When orthorhombic La3Th2N4H in #71 is calculated with r2SCAN, the volume is 17.9 Å³/atom.
We ran r2SCAN on Rb7Pb4O12 in P-1 and found that its volume is 21.6 Å³/atom.
When CrB-type manganese monoboride is calculated with r2SCAN, the volume is 8.3 Å³/atom. In experiments on MnB (Pnma), the volume is 8.59 Å³/atom (300 K, diffraction).
When monoclinic Mg4PI5 in #11 is calculated with r2SCAN, the volume is 31.9 Å³/atom.
We ran r²SCAN+rVV10 on monoclinic Ba5Ti4O11(O2)2 in #12 and found that its volume is 13.4 Å³/atom.
We ran r2SCAN on Pr3Pt3Sb4 in I-43d and found that its volume is 24.9 Å³/atom.
We ran r2SCAN on rhombohedral CoCu2Be8Al in #160 and found that its volume is 8.8 Å³/atom.
When monoclinic HfTi2TaNbC4N in #8 is calculated with r2SCAN, the volume is 10.9 Å³/atom.
We ran r2SCAN on cubic GaZr4Se4S4 in #216 and found that its volume is 23.9 Å³/atom.
We ran r2SCAN on hexagonal Ti6PbC5 in #194 and found that its volume is 11.9 Å³/atom.
When orthorhombic ThZr2CTe in #63 is calculated with r2SCAN, the volume is 21.5 Å³/atom.
We ran HSE06 on orthorhombic Tl2TiO5 in #62 and found that its volume is 13.3 Å³/atom.
When monoclinic Cu4Si4As4SeS3 in #6 (nonmagnetic calculation) is calculated with HSE06, the volume is 19.7 Å³/atom.
When HfTiO4 in P21/c is calculated with r2SCAN, the volume is 10.7 Å³/atom.
We ran r²SCAN+rVV10 on monoclinic KLi2AgP2O7 in #15 and found that its volume is 12.9 Å³/atom.
We ran r2SCAN on cubic RhPdSi in #216 and found that its volume is 14.7 Å³/atom.
We ran HSE06 on rhombohedral Zn2GeO4 (zinc orthogermanate) in #148 and found that its volume is 13.4 Å³/atom. Experimentally, it has a volume of 13.41 Å³/atom (diffraction).
When orthorhombic La2Os in #62 is calculated with r2SCAN, the volume is 27.7 Å³/atom.
We ran PBEsol on La3NTe in Pnma and found that its volume is 25.6 Å³/atom.
We ran r2SCAN on orthorhombic MnFeAl3Si in #38 and found that its volume is 12.2 Å³/atom.
We ran r2SCAN on Sc3TiC2 in Pmma and found that its volume is 16.5 Å³/atom.
When tetragonal BaSr2SiO5 in #140 is calculated with HSE06, the volume is 14.9 Å³/atom.
When orthorhombic AlSnF7 in #74 is calculated with r2SCAN, the volume is 14.2 Å³/atom.
We ran r2SCAN on monoclinic Y8CuSc7O16(O2)8 in #8 and found that its volume is 11.8 Å³/atom.